DFT results

CoBr2 (space group P-3m1), on the r2SCAN+U+rVV10 structure by G0W0 from r2SCAN with spin-orbit coupling → calculated band gap 2.9 eV; vs lab value: CoBr2 (P-3m1): band gap = 3.0 eV (film, 1 layer, scanning tunnelling spectroscopy)
Ga₃Nd₃Ge₂O₁₀S₃ (space group P6̄2c) by AM05 (remark: 4f levels left out) → calculated band gap 3.2 eV
hexagonal gallium(II) sulfide by HSE06 → calculated band gap 2.9 eV; vs lab value: band gap = 2.59 eV (hexagonal, indirect)
calcium oxide (CaO), on the r2SCAN structure by G0W0 from PBE → calculated band gap 6.2 eV; vs lab value: band gap = 6.9 eV (direct, optical)
double perovskite lanthanum magnesium titanate, on the r2SCAN structure by r2SCANh → calculated band gap 4.6 eV
wurtz-stannite MgCu₂SiS₄, on the r2SCAN structure by HSE06 → calculated band gap 3.1 eV; vs lab value: band gap = 3.2 eV (orthorhombic)
lanthanum orthoferrite (LaFeO₃), on the r2SCAN+U structure by HSE06 → calculated band gap 3.6 eV
InNaSe₂ (space group R3̄m), on the r2SCAN structure by G0W0 from HSE06 → calculated band gap 2.4 eV
lithium metagermanate (Li₂GeO₃) (space group Cmc2₁) by B3LYP → calculated band gap 5.9 eV; vs lab value: optical gap = 6.0 eV
spinel Sn3N4 (space group Fd-3m) by B3LYP → calculated band gap 1.7 eV; vs lab value: band gap = 1.6 eV (γ, spinel, direct, approximate)
gallium trichloride (GaCl₃) (space group C2/m) by BEEF-vdW → calculated band gap 4.0 eV
chromia (Cr₂O₃) (space group R3̄c), on the r2SCAN+U structure by G0W0 from r2SCAN+U with spin-orbit coupling → calculated band gap 3.9 eV; vs lab value: band gap = 3.4 eV
portlandite (calcium hydroxide) by PBE → calculated band gap 4.1 eV
Ag2WO4 (space group Pnn2), on the r2SCAN structure by r2SCAN0 → calculated band gap 3.9 eV; vs lab value: optical gap = 3.22 eV (at an unstated temperature, on a commercial sample)
lithium hydride (LiH) (space group Fm3̄m), on the r2SCAN structure by evGW0 → calculated band gap 5.8 eV
bismuth oxyselenide (Bi₂O₂Se) (space group I4/mmm), on the r2SCAN structure by HSE06, changed by as much as spin-orbit coupling changes the semilocal one → calculated band gap 0.8 eV
marcasite-type ruthenium diphosphide (space group Pnnm), on the r2SCAN structure by an optimally tuned hybrid with spin-orbit coupling → calculated band gap 0.8 eV; vs lab value: optical gap = 0.8 eV (single crystal, 298 K, contains 0.85 wt% Sn from flux, optical absorption edge)
HgBa₂S₅ (space group Pnma), on the r2SCAN+rVV10 structure by r2SCAN with spin-orbit coupling → calculated band gap 1.9 eV
Na2Ga2GeS6 (space group Fdd2) by MS2 → calculated band gap 3.3 eV; vs lab value: band gap = 3.29 eV (orthorhombic)
tetragonal CsAuBr3 perovskite (space group I4/mmm), on the r2SCAN+rVV10 structure by HSE06 with spin-orbit coupling → calculated band gap 0.7 eV; vs lab value: band gap = 1.6 eV (optical measurement)
half-Heusler CoZrSb by HSE06+D3 → calculated band gap 1.7 eV
klockmannite copper(II) selenide (space group P6₃/mmc) by B3LYP → calculated band gap 0.0 eV
In₂Na₂SiS₆ (space group Cc), on the r2SCAN structure by DD-RSH-CAM with spin-orbit coupling → calculated band gap 4.5 eV; vs lab value: band gap = 3.27 eV (monoclinic)
scheelite-type strontium molybdate (space group I4₁/a) by rev-vdW-DF2 → calculated band gap 3.7 eV